First-principles data

crystal; symmetry; case; experiment; theory; remark; result
triclinic C4H5BrN2O; P-1, No. 2; at 3 GPa; -; r²SCAN+D3(BJ); without LO-TO splitting; maximum zone-center phonon frequency (no LO-TO splitting) 3637 1/cm
tetragonal ordered In0.8Ga0.2As; I-4, No. 82; -; In0.8Ga0.2As (alloy, zinc blende, F-43m): band gap 0.51 eV (film, 300 K, photoluminescence); PBE0; -; calculated band gap E_g 1.05 eV
cubic LaPo; Fm-3m, No. 225; -; -; TM; -; volume 35.5 Å³/atom
monoclinic ordered AgCuAl0.5In0.5GaSe2Te2; C2, No. 5; -1% biaxial strain in the (100) plane; -; hybrid DFT (HSE06); -; calculated direct gap E_g,dir 1.202 eV
rhombohedral CoGaNi2O6; R3, No. 146; +3% biaxial strain in the (0001) plane, other dimensions held; -; MACE-MPA-0 (machine-learned potential); -; "strain-induced change in total energy 19.50 meV atom⁻¹; average in-plane normal stress (+ tensile, − compressive) 9.858 GPa"
In3Ga2P5; I-4m2; -; -; DFT (r2SCAN); -; "mass density 4.527 g/cm^3; mean nearest-neighbour distance 2.452 Å; a-axis length 4.035 Å; c lattice constant 28.78 Å; mean distance between the phosphorus site and the 4 closest atoms 2.480 Å"
cubic Ac2FeNaSe6; Fm-3m, No. 225; -; -; DFT-PBEsol; -; E_form -1.02 eV atom⁻¹
monoclinic B2CrV; Pm, No. 6; -; -; DFT-PBEsol; -; "density of states within about 0.4 eV of the Fermi energy 0.532 states/eV per atom; relative energy vs. C2/m ordering -4.453 meV atom⁻¹"
hexagonal CoGeY; P6_3/mmc, No. 194; on the lattice of UCoGe; -; DFT (r2SCAN); -; net spin moment 0.21 μB per atom
tetragonal Pd5SiTa; P4/mmm, No. 123; -; -; hybrid DFT (HSE06); -; E_form -0.66 eV atom⁻¹
orthorhombic AsGaInN; Pmm2, No. 25; -; -; vdW-DF-cx; -; calculated band gap E_g 0.00 eV
tetragonal HfSc2Zn3; P4/mmm, No. 123; -; -; HSEsol; -; calculated band gap E_g 0.00 eV
tetragonal AlGe4La2Li3; P-4m2, No. 115; on the lattice of La2Li3AlSn4; -; hybrid DFT (HSE06); -; calculated band gap E_g 0.00 eV
tetragonal Gd2O3; P-4m2, No. 115; -; -; hybrid DFT (HSE06); -; net spin moment 2.80 μB per atom
orthorhombic Cu2HgSSe3Sn; Amm2, No. 38; -; -; hybrid DFT (HSE06); doubtful: it includes the strain energy of another functional's geometry; relative energy vs. Cm ordering 69.41 meV atom⁻¹
rhombohedral As4BIn4Sb; R3m, No. 160; -; -; vdW-DF-C09; -; density of states within about 0.2 eV of the Fermi energy 0.073 states/eV per atom